Simulation summary

- Th3P4-type Th₃As₄, point defect Bi(As), 6.25% Bi doping: LAK calculated maximum gap around the Fermi energy 0.455 eV, calculated energy of the lowest unoccupied state relative to the highest occupied state 0.455 eV; vs expt.: undoped Th3As4 (I-43d): band gap 0.43 eV (experimental value quoted from the Gmelin handbook)
- ilmenite-type MgGeO₃: revM06 calculated maximum gap around the Fermi energy 8.297 eV, calculated energy of the lowest unoccupied state relative to the highest occupied state 8.297 eV; vs expt.: MgGeO3 (Pbca): optical gap 5.68 eV (polycrystal, 295 K, diffuse reflectance)
- ilmenite-type ZnSnO₃, point defect Ti(Sn), 1/8 substitution: DD-r2SCANH calculated maximum gap around the Fermi energy 4.637 eV, calculated energy of the lowest unoccupied state relative to the highest occupied state 4.637 eV; vs expt.: undoped ZnSnO3 (R-3): optical gap 3.7 eV (at an unstated temperature, by optical absorption)
- orthorhombic MgSO₄ in Pmn2₁: r2SCAN meta-GGA calculated maximum gap around the Fermi energy 6.627 eV, calculated energy of the lowest unoccupied state relative to the highest occupied state 6.627 eV
- trigonal Ge₅Si in P31m, point defect C(Si), 1/6 substitution: HSE06 hybrid DFT calculated maximum gap around the Fermi energy 0.327 eV, calculated energy of the lowest unoccupied state relative to the highest occupied state 0.327 eV
- tetragonal CuIn₃As₂Te₂ in P-4m2: HSE06 hybrid DFT calculated maximum gap around the Fermi energy 0.492 eV, calculated energy of the lowest unoccupied state relative to the highest occupied state 0.492 eV
- LaTaO4 in Cmc21: DSH calculated maximum gap around the Fermi energy 6.161 eV, calculated energy of the lowest unoccupied state relative to the highest occupied state 6.161 eV
- fergusonite LuTaO₄ in C2/c, point defect Cd(Ta), 25% Cd doping: HSE06 hybrid DFT calculated maximum gap around the Fermi energy 3.478 eV, calculated energy of the lowest unoccupied state relative to the highest occupied state 0.515 eV, total spin moment m_s of the cell 3 μB, largest local spin magnetic moment μ_spin 0.806 μB
- cubic Pb₂AlTaO₆ in Fm-3m, neutral point defect Oᵢ, 30 atoms/cell: HSE06 hybrid DFT calculated maximum gap around the Fermi energy 3.579 eV, calculated energy of the lowest unoccupied state relative to the highest occupied state 3.579 eV
- monoclinic In₄TeSe₂S in Pm: r2SCAN+rVV10 calculated maximum gap around the Fermi energy 0.685 eV, calculated energy of the lowest unoccupied state relative to the highest occupied state 0.685 eV
- orthorhombic Sn₂ZnO₃ in Pmmn, neutral point defect V(O) (next to 2 Sn and 2 Zn), 24 atoms/cell: evGW@r2SCAN calculated maximum gap around the Fermi energy 1.111 eV, calculated energy of the lowest unoccupied state relative to the highest occupied state 1.111 eV
- monoclinic MgZn₅O₆ in Pm, point defect Cu(Zn) (site 3 of 5), 1/10 substitution: GW (G0W0 from r2SCAN) (remark: doubtful) calculated maximum gap around the Fermi energy 1.680 eV